DFT results

1. CdSSe4Zn4 (space group R3m, No. 160), uniaxial [0001] strain of +1.5%: Stillinger-Weber (force field) strain energy 1.453 meV atom⁻¹, uniaxial stress (tension positive) 1.374 GPa
2. copper bismuth sulfide (CuBiS2) (space group R3m, No. 160): DFT-LDA DOS within ~0.2 eV of EF 0.479 states/eV per atom, average vF 5.023 10⁵ m/s
3. sodium lithium sulfide (NaLiS2) (space group P3m1, No. 156), +1.5% biaxial strain parallel to (0001): GGA-PBE mean atomic volume 20.4 A^3/atom
4. Na3As (space group Fm-3m): GGA-PBEsol lowest zone-center optical phonon frequency (negative if imaginary) 90.00 cm^-1
5. wurtzite SiGe (space group P63mc): DFT-LDA compression modulus 86 GPa
6. rubidium vanadium chromium oxide (RbVCrO6) (space group Imma, No. 74), at p = 6 GPa: GGA-PBE theoretical energy band gap 0.74 eV
7. tungsten molybdenum nitride (WMoN2) (space group P3m1, No. 156), +0.75% biaxial strain parallel to (0001): r²SCAN theoretical energy band gap 0.00 eV
8. barium titanium tin oxide (Ba2TiSnO6) (space group P4/mmm, No. 123), +2.4% biaxial strain parallel to (001): PET-MAD-S 1.6 (machine-learned potential) strain energy 14.91 meV atom⁻¹, average in-plane stress (σxx + σyy)/2 (tensile > 0) 7.061 GPa
9. ilmenite-type manganese metagermanate, uniaxial [0001] strain of -3.6%: GGA-PBEsol strain energy 8.215 meV atom⁻¹, uniaxial stress (tension positive) -6.864 GPa
10. simple cubic tin: r²SCAN DOS within ~0.4 eV of EF 0.534 states/eV per atom, maximum phonon frequency at Γ (simulation cell) 112.2 cm^-1
11. Ta10Ge3Si3 (space group Fmm2), +2.4% uniaxial strain along [100]: MACE-MPA-0 (machine-learned potential) strain energy 8.675 meV atom⁻¹, uniaxial stress (tension positive) 7.025 GPa
12. HfZr3Au6In6 intermetallic (space group I-42m, No. 121), -1.6% biaxial strain parallel to (001): r²SCAN theoretical energy band gap 0.00 eV
13. lanthanum ruthenium iron oxide (LaRuFe2O6) (space group R3, No. 146): SevenNet-l3i5 (machine-learned potential) compression modulus 136 GPa
14. copper rhodium oxide (CuRh2O4) (space group Fd-3m, No. 227): DFT-LDA largest on-site spin moment 0.064 μ_B [lab value: CuRh2O4 (tetragonally distorted spinel, I41/amd): ordered moment = 0.56 μB (powder, for Cu, 4 K, neutron scattering)]
15. HfO8SiZr2 (space group Pm, No. 6): r²SCAN orientationally averaged effective hole mass (harmonic average) 2.085 m_0
16. hafnium zirconium oxide (HfZr3O8) (space group P-4m2, No. 115), +0.8% biaxial strain parallel to (001): PW91 strain energy 2.459 meV atom⁻¹, average in-plane stress (σxx + σyy)/2 (tensile > 0) 4.230 GPa
17. boron nitride (space group P-6m2, No. 187): rVV10 compression modulus 139 GPa [lab value: BN (zinc blende, F-43m): bulk modulus = 400 GPa (Brillouin scattering)]
18. La2CdTiO6 (space group Fm-3m): CHGNet 0.3.0 (machine-learned potential) (remark: without LO-TO splitting) highest Γ-point phonon frequency 827 cm^-1
19. Ge3Si (space group R3m, No. 160), -1.2% biaxial strain parallel to (11-20): HSEsol theoretical energy band gap 0.86 eV
20. half-Heusler HfPtSn: DFT-LDA theoretical energy band gap 0.94 eV
21. bismuth ruthenium oxide (BiRuO3) (space group R3c, No. 161): PET-OMat-S (machine-learned potential) compression modulus 144 GPa
22. vanadium nickel telluride (VNi3Te8), two-dimensional structure, ε_biax = +2.25% in plane: GGA-PBEsol net magnetic moment μ 0.12 μB/atom
23. potassium magnesium yttrium nitride (KMgYN2) (space group P-4m2, No. 115): MACE-MPA-0 (machine-learned potential) C44 6.12 GPa, Poisson's ratio from the Hill-averaged bulk and shear moduli 0.294
24. InN3SiZn (space group Cc, No. 9), -1.2% biaxial strain parallel to (001): r²SCAN theoretical energy band gap 2.02 eV